Calculated properties

- HgCd2SeTe2 (I-4m2, tetragonal): PET-OMAD-S (machine-learned potential) V/N 32.2 A^3/atom
- NbSi2C3 (I-4m2, tetragonal), -3% uniaxial strain along [001]: r²SCAN electronic density of states near the Fermi level (within about 0.2 eV) 0.409 states/eV per atom, E_strain 6.938 meV/atom, uniaxial normal stress (compression negative) -5.912 GPa
- LiInSeTe (I2_12_12_1, orthorhombic), -0.75% biaxial strain in the (001) plane: PBE calculated E_gap 1.40 eV
- In3GaAl2N6 (Cm, monoclinic): PBEsol V/N 13.0 A^3/atom
- trigonal Se (P3221): PBE+D3(BJ) V/N 24.4 A^3/atom [observed: volume = 27.10 Å³/atom (diffraction)]
- Lu4FeIn6Ga6 (Im-3m, cubic): PBE lattice parameter along the a axis 8.930 Å
- ordered In0.5Ga0.5S (P-6m2, hexagonal): PBE+D3(BJ) (remark: without LO-TO splitting) top zone-centre optical mode 333 cm-1
- quartz (SiO2) (P3_221, trigonal), +2% biaxial strain in the (0001) plane: GW (G0W0@PBE) calculated E_gap 8.73 eV [observed: unstrained SiO2 (quartz, P3121): band gap = 9.0 eV (approximate)]
- ordered In0.4Ga0.4Al0.2Sb (R3m, rhombohedral), +0.75% biaxial strain in the (0001) plane: r²SCAN lowest zone-center optical phonon frequency (negative if imaginary) 28.89 cm-1
- MgNiFe4O8 (R3m, rhombohedral): LDA+U total magnetic moment per atom 1.57 μB per atom [observed: MgNiFe4O8 (alloy, Fd-3m): saturation moment per atom = 0.2132 μB (nanostructure, 5 K, SQUID saturation magnetization)]
- CaMgFeH6 (F-43m, cubic): LDA static dielectric constant κ 15.0
- Cs2GeI6 (Fm-3m, cubic), -3.6% uniaxial strain along [110]: SevenNet-0 (machine-learned potential) (remark: without LO-TO splitting) top zone-centre optical mode 132 cm-1
- PtNi3 (Pmmm, orthorhombic), +1.6% uniaxial strain along [010]: WC V/N 11.8 A^3/atom
- Cd3Zn3S5Se (P3m1): LDA directionally averaged hole effective mass (harmonic mean) 0.315 m_e
- VN (Fm-3m, cubic): PBE elastic stiffness coefficient c44 126.6 GPa, Poisson's ratio from the Hill-averaged bulk and shear moduli 0.284, polycrystalline longitudinal elastic wave velocity vl 9.232 km s⁻¹, shear sound speed (polycrystalline) 5.072 km s⁻¹, Debye characteristic temperature from elastic data 817.4 K [observed: Debye temperature = 527 K (NaCl type, 298 K, diffraction, X-ray Debye-Waller factors); VN (Fm-3m): Poisson's ratio = 0.256 (film, VRH average of measured elastic constants); VN (cubic, Fm-3m): C44 = 138 GPa (epitaxial single-crystal film on MgO(001), 1.2 um thick, SAW velocity directional variation)]
- Ta4C5 (I4/m, tetragonal): SevenNet-l3i5 (machine-learned potential) bulk modulus K 266 GPa
- InAlP2 (P-4m2), +1.6% biaxial strain in the (001) plane, other dimensions held: PET-MAD-S 1.6 (machine-learned potential) E_strain 5.680 meV/atom, mean in-plane stress (negative in compression) 2.401 GPa
- WPO5 (P4/nmm): MACE-MPA-0 (machine-learned potential) lowest zone-center optical phonon frequency (negative if imaginary) -59.52 cm-1
- GeSe, sheet, +4.8% uniaxial strain along a shortest lattice vector: HSEsol (remark: doubtful: the k-points may have missed a band edge, or a crossing of bands) ionization potential (IP) 4.66 eV
- HfN (P63/mmc), at 15 GPa: PET-OMAD-S (machine-learned potential) V/N 10.8 A^3/atom [observed: HfN (Fm-3m) at ambient pressure: volume = 11.53 Å³/atom (diffraction)]
- alpha-Ta2C (P-3m1), -1% biaxial strain in the (0001) plane: PBEsol out-of-plane strain ε⊥ for the (0001) orientation 0.596 %
- NaFeSn2F11 (C2/m, monoclinic): PBE+U lattice parameter along the a axis 9.155 Å, lattice constant b 6.796 Å, lattice parameter c 7.835 Å, cell angle beta (conventional cell) 115.8 deg
- 3C-SiC: PBE+D3(BJ) calculated E_gap 1.36 eV [observed: band gap = 2.2 eV (β (cubic, diamond-type))]
- CrVO4 (I4_1md, tetragonal): WC largest single-site spin moment (m_max) 2.042 μB [observed: CrVO4 (Cmcm): ordered moment = 2.1 μB (powder, for Cr, 4.2 K, low-resolution neutron diffraction)]